crystal; symmetry; measured; method; remark; result
chalcopyrite BeGeN2; -; BeGeN2 (Pmc21): band gap 4.9 eV (powder, diffuse reflectance); r2SCAN; -; calculated direct gap Eg^dir 3.83 eV
Nb2YK2CsO8; P-3; -; r2SCAN; -; calculated direct gap Eg^dir 5.01 eV
TaYPbO6; C2/c; -; r2SCAN; -; calculated direct gap Eg^dir 1.88 eV
ordered Ge0.25Si0.75O2; C2; -; HSE06; -; calculated direct gap Eg^dir 6.84 eV
Mg2TiO4; Cmmm; -; r2SCAN; -; calculated direct gap Eg^dir 3.61 eV
Cd2Sr3Sb2F4; I4/mmm; -; HSE06; -; "calculated direct gap Eg^dir 1.67 eV; calculated E_gap with SO coupling 1.45 eV"
NH4NaLi2Lu3Be2F17; R3; -; PBE0; -; "calculated direct gap Eg^dir 9.44 eV; ρ 4.38 g/cc; E_hull (compound itself excluded from the hull) 69 meV atom⁻¹"
In3CdGeN5; C2221; -; r2SCAN; -; calculated direct gap Eg^dir 0.27 eV
TlInO4H2; Pm; -; HSE06; -; "calculated direct gap Eg^dir 2.15 eV; calculated E_gap with SO coupling 2.13 eV"
AlTe2Br4; I4/mmm; -; HSE06; -; "calculated direct gap Eg^dir 1.34 eV; calculated E_gap with SO coupling 1.40 eV"
WO3; Fd-3m; WO3 (P21/c): smallest direct gap 3.5 eV (direct optical gap, photoelectrochemical); HSE06; -; calculated direct gap Eg^dir 4.27 eV
PbSn3O8; P2/m; -; HSE06; -; calculated direct gap Eg^dir 1.89 eV
Be2HfF8; I41/acd; -; HSE06; -; calculated direct gap Eg^dir 9.16 eV
Sn3Zn3CdHg4PbO16; P2; -; r2SCAN; -; calculated direct gap Eg^dir 0.32 eV
Tl2Hg4Zn3Sn3O16; P2; -; HSE06; -; "calculated direct gap Eg^dir 1.31 eV; calculated E_gap with SO coupling 1.21 eV"
HfPbO4; Pnc2; -; HSE06; -; calculated direct gap Eg^dir 2.82 eV
PrHS; P63/mmc; -; HSE06; 4f levels left out; "calculated direct gap Eg^dir 2.88 eV; calculated E_gap with SO coupling 2.87 eV"
HfNF; R-3m; -; r2SCAN; -; calculated direct gap Eg^dir 2.84 eV
MgB2F8; P4/nnc; -; HSE06; -; calculated direct gap Eg^dir 10.43 eV
NH4NaLi2Lu2Be2ScF17; R3; -; r2SCAN; -; calculated direct gap Eg^dir 6.86 eV
ordered In0.8Ga0.2N; P21; In0.8Ga0.2N (alloy, P63mc): band gap 0.98 eV (film, 10 K, photoluminescence); HSE06; -; "calculated direct gap Eg^dir 0.94 eV; calculated E_gap with SO coupling 0.94 eV"
RaLaFe2O5; P4/mmm; -; HSE06; -; "calculated direct gap Eg^dir 1.43 eV; ρ 7.50 g/cc; E_hull (compound itself excluded from the hull) 21 meV atom⁻¹"
pure-silica chabazite (SiO2); R-3m; SiO2 (P42/mnm): optical gap 8.75 eV (single crystal, 290 K, optical absorption threshold); HSE06; -; calculated direct gap Eg^dir 7.55 eV
BeKAs; P63/mmc; -; HSE06; -; "calculated direct gap Eg^dir 1.77 eV; calculated E_gap with SO coupling 1.62 eV"